Computed values

According to PET-OMAD-S+D3(BJ) (machine-learned potential), CGe7Si4Sn4 in Cm, no. 8 has a formation energy from the elements of 0.17 eV per atom.
According to PBEsol+SOC, TaMo4CN4 in P3m1 has a DOS within ~0.4 eV of E_F of 0.397 states/eV per atom.
According to hybrid DFT (HSE06), Ag2Cl6MnPb(10-10) surface in R-3, no. 148 (7.7 Å film) (remark: doubtful: the result may have an error that comes from the set-up or the analysis) has a largest single-site spin moment (m_max) of 4.556 Bohr magnetons.
According to DFT (r2SCAN), Ag_{Y} in β-O7Si2Y2 in C2/m, no. 12 (1 in 6) has a total spin magnetic moment of the cell of 2 Bohr magnetons and a largest single-site spin moment (m_max) of 0.804 Bohr magnetons.
At the HSE03 level, a neutral Te-on-S antisite in Hf3S2Se2Te2 in C2 (27-atom cell) shows a computed largest E_g near the Fermi energy of 0.468 eV and a computed E_LUMO − E_HOMO of 0.468 eV.
According to DFT (PBEsol), CoIrMnSi in Imm2, no. 44 has a v_L (polycrystal) of 5.691 km/s, a polycrystalline transverse sound velocity of 2.754 km/s and a Θ_D (elastic) of 400.9 K.
According to HSEsol, Al_{Ge} (site 3 of 10) in CGe10Si5 in Pm, no. 6 (1 in 20) has a DOS within ~0.4 eV of E_F of 0.085 states/eV per atom.
According to rVV10, Sb substituting for Zn (site 1 of 2) in Sn3ZnO4 in Amm2 (1 in 4) has an energy of substitution of 0.46 eV.
At the DFT (r2SCAN) level, Br5InRb2 in P4/mmm, no. 123 shows a single-crystal elastic constant C44 of 0.35 GPa and an isotropic Poisson ratio (VRH) of 0.378.
At the hybrid DFT (HSE06) level, Al_{Ga}^× in a sheet of AlGaSe3 (60-atom cell) shows a computed largest E_g near the Fermi energy of 2.977 eV and a computed E_LUMO − E_HOMO of 2.977 eV.
At the GLLB-SC level, HfPtS3Se in Pm shows an electron effective mass of 0.47 m_0.
As measured, BaS3 (P-421m) has a band gap of 2.51 eV (nanostructure, diffuse reflectance). According to hybrid DFT (HSE06), BaS3 in Aea2 has a computed electronic band gap of 2.19 eV.
In experiments on Bi2Se3 (tetradymite, R-3m), the band gap is 0.27 eV (298 K). According to r2SCAN0, Bi2Se3 in R-3c has a computed largest E_g near the Fermi energy of 1.852 eV and a computed E_LUMO − E_HOMO of 1.852 eV.
According to HISS, CuPdSn4 in Fmmm, no. 69 has a DOS within ~0.4 eV of E_F of 0.330 states/eV per atom.
According to DFT (PBEsol), Sb_{Se} in a sheet of ordered SnS1.5Se0.5 (1 in 6) (remark: doubtful) has a valence band maximum below the vacuum level of 6.01 eV.
According to DFT (PBEsol), the (110) surface of Au2Ag7Ga2 in C2/m (9.3 Å film) has a DOS within ~0.2 eV of E_F of 0.364 states/eV per atom.
At the DFT (r2SCAN) level, InLaNi2 in P63/mmc, no. 194 shows a DOS within ~0.2 eV of E_F of 0.673 states/eV per atom.
According to hybrid DFT (HSE06), B substituting for C in Sc2ZrAlC in P4/mmm (1 in 6) has an energy of substitution of 1.27 eV.
According to PBEsol+SOC, Mn substituting for Al in double perovskite Sr2AlTaO6 in Fm-3m (1 in 4) has a max. abs. orbital moment on a single atom of 0.010 Bohr magnetons.
According to hybrid DFT (HSE06), Ag2Al3Co3 in C2, no. 5 has a DOS within ~0.4 eV of E_F of 0.257 states/eV per atom, a spin polarisation in the vicinity of the Fermi level of -9.60 % and a largest single-site spin moment (m_max) of 1.905 Bohr magnetons.
According to DFT-LDA, CoNiPt2 in I4/mmm, no. 139 has a computed electronic band gap of 0.00 eV.
According to hybrid DFT (HSE06), V_{Ge}^× (10-fold site) in ordered Hf0.25Ti0.75Ge0.5Si1.5 in C2, no. 5 (36-atom cell, from the pure elements) (remark: doubtful: it includes the strain energy of another functional's geometry) has an E_f of 2.23 eV.
According to rMS-RPBEl, AgIn2Sc3(110) surface in P4/mmm, no. 123 (9.5 Å film) (remark: doubtful) has a DOS within ~0.2 eV of E_F of 0.907 states/eV per atom.
According to DFT (PBEsol), As2Ge in C2/m, no. 12 has a V/N of 19.2 Å³ per atom.
At the DFT (PBEsol) level, ordered NiZr0.625Ti0.375 in I4/mmm, no. 139 shows a V/N of 14.8 Å³ per atom.
According to DFT (PBEsol), V_{Zn}^× in NbTiZn2 in P4/mmm, no. 123 (32-atom cell, from the pure elements) has an E_f of 2.52 eV.
At the r2SCAN+SOC level, a neutral In vacancy (site 2 of 2) in Mg12AuIn3 in P4/mmm (32-atom cell, from the pure elements) (remark: doubtful) shows an E_f of 1.41 eV.
According to DFT (r2SCAN), Al6Cu3Sr2(10-10) surface in P-62m, no. 189 (13.4 Å film) has an E_vac − E_F of 2.96 eV.
At the r2SCAN+D4 level, Ag3Au3Mg2(100) surface in Immm, no. 71 (9.6 Å film) (remark: doubtful) shows a DOS within ~0.2 eV of E_F of 0.320 states/eV per atom.
According to HISS, the (100) surface of Ga4AlSb5 in I-4 (9.7 Å film) has a valence band maximum below the vacuum level of 5.28 eV.
At the SevenNet-0+D3(BJ) (machine-learned potential) level, Br substituting for O in La2C2N4O in C2/c (1 in 6) shows an energy of substitution of 3.17 eV.
At the hybrid DFT (HSE06) level, CuPd6Zn2 in Fmmm, no. 69 (remark: doubtful: it includes the strain energy of another functional's geometry) shows a formation energy from the elements of -0.46 eV per atom.